SrCo2O3 [#36] by r2SCAN+U → formation energy -1.82 eV per atom
tungsten pentafluoride [#15] by r2SCAN+U+rVV10 → formation energy -2.68 eV per atom [measured: WF5 (C2/m): formation enthalpy = -1457 kJ/mol (alkaline hydrolysis calorimetry)]
diamminenickel(II) chloride [#8] by HSE06+D3 → formation energy -0.69 eV per atom
iron(II) phosphite [#62] by HSE06 → formation energy -1.68 eV per atom
ThOsCl [P-3m1] by r2SCAN+rVV10 → formation energy -1.20 eV per atom
RbPaS3 [Pnma] by r2SCAN → formation energy -1.78 eV per atom
Li5ZnSnSb [#187] by r2SCAN+rVV10 → formation energy -0.53 eV per atom
GaI2Br [P21/c] by r2SCAN+D4 → formation energy -0.67 eV per atom